First-principles data

PBE predicts that MoSi7C8 (space group R3m) (at 6 GPa) has an average DOS within approximately ±0.4 eV of the Fermi level of 0.143 states/eV per atom. In experiments on unstrained SiO2 (P42/mnm), the highest zone-centre phonon is 966.2 cm⁻¹ (Raman). non-SCC DFTB (tight binding) predicts that high quartz (SiO2) (under biaxial strain of +4.5% in the (0001) plane) (remark: without LO-TO splitting) has a maximum zone-center phonon frequency (no LO-TO splitting) of 1166 1/cm. As measured, MgO (periclase, Fm-3m) has a bulk modulus of 160.3 GPa. PBEsol predicts that tetragonal MgO (space group P42/mnm) has a bulk modulus of 114 GPa. PBEsol predicts that rhombohedral ordered Ga0.5In1.5O3 (space group R3) (remark: doubtful) has a reciprocal of the direction-averaged inverse hole effective mass of 1.661 m₀. LDA predicts that orthorhombic ordered Sn0.5Si0.5O2 (space group Cmmm) (uniaxial strain ∥ [100]: -0.5%) has an elastic strain energy of 0.361 meV per atom and an applied uniaxial stress (σ > 0 for tension) of -2.134 GPa. WC gives hexagonal Ni3Pt (space group P-6m2) (fixed Ni3Fe cell) an average DOS within approximately ±0.2 eV of the Fermi level of 1.848 states/eV per atom, a mean carrier speed at the Fermi energy of 2.226 10⁵ m/s, a spin polarization ratio near the Fermi energy of -78.13 % and a maximum spin magnetic moment on a single atom of 0.694 μ_B. r2SCAN gives monoclinic FeSnAs2O8 (space group C2/m) a maximum spin magnetic moment on a single atom of 3.670 μ_B. r2SCAN gives tetragonal LaFeSi (space group P4/nmm) (under 5 GPa) an average DOS within approximately ±0.2 eV of the Fermi level of 0.847 states/eV per atom. In experiments on PtS2 (P-3m1), the highest zone-centre phonon is 343 cm⁻¹ (film, Raman). r2SCAN+D3(BJ)-ATM gives trigonal PtS2 (space group P-3m1) (under biaxial strain of -0.8% in the (0001) plane) (remark: doubtful: it relaxed to a cell whose proportions differ from the given one's by over 8%; without LO-TO splitting) a maximum zone-center phonon frequency (no LO-TO splitting) of 348 1/cm. Experiment gives unstrained YbS (Fm-3m) a zone-centre TO phonon of 199 cm⁻¹ (IR). LDA gives YbS (space group Fm-3m) (on the lattice of YbSe) (remark: without LO-TO splitting) a maximum zone-center phonon frequency (no LO-TO splitting) of 188 1/cm. r2SCAN predicts that SrCr2BiO6 (space group R3) has a maximum spin magnetic moment on a single atom of 2.650 μ_B. PW91 gives orthorhombic ordered Hf0.75Zr0.25N (space group Cmmm) an average DOS within approximately ±0.2 eV of the Fermi level of 0.319 states/eV per atom. PBE gives orthorhombic Ta2MoO8 (space group Cmmm) (remark: doubtful) an average DOS within approximately ±0.4 eV of the Fermi level of 0.052 states/eV per atom. PBE predicts that La4PdZnO8 (space group C2/m) has an enthalpy of formation of -2.55 eV per atom. PBE predicts that monoclinic ScGaInAlO6 (space group Cm) (remark: doubtful) has a reciprocal of the direction-averaged inverse hole effective mass of 2.057 m₀. LDA predicts that orthorhombic TaMo3S8 (space group Imm2) (under biaxial strain of +1.5% in the (010) plane) has an average DOS within approximately ±0.4 eV of the Fermi level of 0.268 states/eV per atom, an elastic strain energy of 6.703 meV per atom and an average of the two in-plane principal stresses (tension taken as positive) of 4.136 GPa. PBEsol gives tetragonal RuIrGeSi (space group P4mm) (remark: without LO-TO splitting) a maximum zone-center phonon frequency (no LO-TO splitting) of 396 1/cm. RPBE predicts that Mg2Co3Ni3C2 (space group P-4m2) has an atomic volume of 11.2 Å3/atom. PBE predicts that tetragonal Pt6CoSi (space group P4/mmm) (under 1.5 GPa) has a net magnetization of 0.42 μB per atom. LDA predicts that cubic PbHfO3 (space group Pm-3m) (remark: doubtful: it includes the strain energy of another functional's geometry) has an enthalpy of formation of -2.87 eV per atom. PBEsol predicts that orthorhombic ordered In0.75Al0.25P0.75As0.25 (space group Aem2) (uniaxial strain ∥ [010]: -1%) has a largest In–ligand distance in the first coordination shell of 2.620 Å and a ⟨ε_⊥⟩ of 0.278 %. PBE gives CdHgS2 (space group Pmm2) (-3% biaxial strain in the (100) plane) an a-axis lattice constant of 4.351 Å, a b-axis length of 4.097 Å, a cell length c of 17.32 Å, a calculated density of 6.084 g/cc, an average nearest-neighbor distance of 2.554 Å and a minimum first-shell distance around Cd of 2.541 Å. PBEsol gives B27 TiSi (uniaxial strain ∥ [010]: -1%) an average DOS within approximately ±0.2 eV of the Fermi level of 0.298 states/eV per atom. PBE gives nordenskiöldine (CaB2SnO6) (remark: without LO-TO splitting) a maximum zone-center phonon frequency (no LO-TO splitting) of 1195 1/cm. PBEsol predicts that W2MoGeSi5 (space group Cm) has an average DOS within approximately ±0.2 eV of the Fermi level of 0.099 states/eV per atom. PBE gives wurtzite BeTe (+1.5% (0001) biaxial strain, out-of-plane dimension fixed) an elastic strain energy of 4.015 meV per atom and an average of the two in-plane principal stresses (tension taken as positive) of 2.063 GPa. r2SCAN+D3(BJ)-ATM predicts that a sheet of TiSTe has a theoretical band gap of 0.00 eV. When MnPd2Sb (Fm-3m) is measured, the volume is 16.57 Å³/atom (diffraction). PBE gives MnPd2Sb (space group P4/mmm) (spins alternating (001) planes) an atomic volume of 16.6 Å3/atom. vdW-DF-cx predicts that BN (space group P63/mmc) has a frequency of the lowest Γ-point optical mode (negative values denote imaginary frequencies) of 40.11 1/cm. LDA gives trigonal Pb5C4Ge (space group P3m1) (remark: doubtful: it includes the strain energy of another functional's geometry) an enthalpy of formation of 1.33 eV per atom. r2SCAN predicts that rhombohedral SrHgF3 (space group R3c) has an average DOS within approximately ±0.2 eV of the Fermi level of 0.371 states/eV per atom. PBE predicts that Sc5N4P (space group C2/m) has a theoretical band gap of 0.00 eV.